Calculated properties

formula, symmetry, system, functional, remark, atomic volume [Å³/atom], expt.
B2 ScAg, Pm-3m, -, r²SCAN, -, 20, volume 19.86 Å³/atom (diffraction)
InGa3Te4, P3m1, +1.5% uniaxial strain along [1-100], SevenNet-l3i5+D3(BJ) (machine-learned potential), -, 31, -
Janus SnSSe, P3m1, -, optB88-vdW, -, 25, -
Na2InCrO4, C2/m, -, GGA-PBE, -, 12, -
MnTe (manganese telluride), P63/mmc, +1.2% biaxial strain in the (0001) plane, PET-OMat-S (machine-learned potential), doubtful: it relaxed to a cell whose proportions differ from the given one's by over 8%, 24, unstrained MnTe (Fm-3m): volume 26.73 Å³/atom (diffraction)
LaSm, R-3m, -, GGA-PBE, -, 37, -
NbRu3O8, Cmmm, -2% biaxial strain in the (100) plane, SevenNet-l3i5 (machine-learned potential), -, 11, -
As3InO4Se2, Amm2, -, MACE-MPA-0 (machine-learned potential), -, 15, -
Zn3Mn, Pm-3m, -, SevenNet-0 (machine-learned potential), not the ground state, 14, volume 14.38 Å³/atom (diffraction)
pyrite-type tin dioxide, Pa-3, -, GGA-PBE, -, 11, SnO2 (P42/mnm): volume 11.92 Å³/atom (diffraction)
alpha-Bi2SeO5, -, -, PET-OMat-S+D3(BJ) (machine-learned potential), -, 16, "volume 15.91 Å³/atom (293 K, diffraction)"
RbLaS2, R-3m, +1.6% uniaxial strain along [0001], PBE+D3(BJ), -, 30, "unstrained RbLaS2 (R-3m): volume 30.54 Å³/atom (293 K, diffraction)"